Simulation summary

A C-for-N substitution (C_N) in Ge3N4 (space group No. 220) (on 1 of 16 sublattice sites) was studied in SevenNet-l3i5 (machine-learned potential), where its substitution energy equals 2.03 eV. The (110) surface of zinc-blende AlP (space group F-43m) (9.7 Å film) was studied in PBEsol, where its surface energy equals 1.00 J/m². Within MACE-MPA-0 (machine-learned potential), a neutral missing B atom (v_B) (site 2 of 4) in B6P5N (space group No. 8) (36-atom cell, chemical potentials of the pure elements) is found to have a formation energy of 2.10 eV. Within LDA, TaMoS3Se (space group No. 156) is found to have a density of states within about 0.4 eV of the Fermi level of 0.348 states/eV per atom. Within r2SCAN, the (10-10) surface of AuInO2 (space group R-3m) (3.8 Å film) is found to have a surface energy of 1.39 J/m². Within PBEsol, the (110) surface of TiTaSi4 (space group F222) (4.1 Å film) is found to have a surface energy of 2.19 J/m². Within PBEsol, a (100) surface slab of Ca3Hg2 (roughly 8 Å in thickness, outermost Hg sites occupied by Ag) (remark: doubtful) is found to have a density of states within about 0.2 eV of the Fermi level of 0.792 states/eV per atom. Within PBE, the (001) surface of FeCoNi (space group P2/m) (12.3 Å film) is found to have a surface energy of 2.03 J/m². Within MACE-MPA-0 (machine-learned potential), Al3AsN2 (space group No. 36) is found to have a shear modulus (Hill average) of 57.78 GPa, a Young's modulus (Hill average) of 153.1 GPa, a highest zone-centre vibration of the computed cell of 634.5 cm⁻¹, a Poisson's ratio (Hill average) of 0.325, a longitudinal speed of sound in a polycrystal of 7.753 km/s and a transverse speed of sound in a polycrystal of 3.951 km/s. Y4AgHg2In (space group No. 166) was studied in PBEsol, where its volume equals 24.5 Å³ per atom. As measured, PbSe (Fm-3m) has a bulk modulus of 54 GPa (cubic, from elastic constants). Within PBE, rock-salt PbSe (space group Fm-3m) is found to have a bulk modulus of 46 GPa. Within revPBE, IrSbS (space group No. 31) is found to have a formation energy of -0.32 eV per atom. Within PBEsol, VCo3N (space group No. 123) is found to have a density of states within about 0.4 eV of the Fermi level of 1.193 states/eV per atom and a spin polarisation near the Fermi level of -26.61 %. A neutral missing Ti atom (v_Ti) in HfTiO4 (space group No. 18) (calculated in a cell of 24 atoms) was studied in PBEsol, where its net spin moment of the cell equals 4 μB and its largest spin moment on one atom equals 0.561 μB. Measurements on PbS0.5Se0.5 (alloy, Fm-3m) find a band gap of 0.33 eV (300 K). Within LAK, Pb2SSe (space group P4/mmm) is found to have a calculated smallest direct gap of 0.779 eV. Within PET-OMat-S (machine-learned potential), the pyrite-type PdSe2 (100) surface (film thickness 9.3 Å) is found to have a surface energy of 0.21 J/m². HfTi3 (space group No. 44) was studied in PET-MAD-S 1.6 (machine-learned potential), where its volume equals 18.8 Å³ per atom. Within revPBE, TaC (space group No. 216) is found to have a density of states within about 0.2 eV of the Fermi level of 0.355 states/eV per atom and a mean Fermi velocity of 6.987 10⁵ m/s. Experiment gives bulk AgInSe2 (chalcopyrite, I-42d) a band gap of 1.24 eV. the tetragonal AgInSe2 (110) surface (film thickness 8.6 Å) was studied in HSEsol, where its calculated band gap equals 1.93 eV. Within PET-OMat-S (machine-learned potential), Si substituting for Ga in Ga2Al3Sb5 (space group C2) (1 in 6) is found to have a substitution energy of 1.03 eV. Mn2SeSO8 (space group No. 38) was studied in PBE, where its hole mass (harmonic mean over directions) equals 1.195 m_e, its largest spin moment on one atom equals 4.087 μB and its energy of mixing from MnSO4 and MnSeO4 in the Cmcm structure equals 5.583 meV/atom. Within PBE, the CoCu3 (111) surface (space group No. 221) (film thickness 4.1 Å) is found to have a work function of 4.81 eV. Within r2SCAN, a neutral missing C atom (v_C) in YC6 (space group No. 194) (calculated in a cell of 42 atoms) is found to have a density of states within about 0.4 eV of the Fermi level of 0.201 states/eV per atom. Within PBE, SrAu2As2 (space group No. 129) is found to have a density of states within about 0.2 eV of the Fermi level of 0.369 states/eV per atom.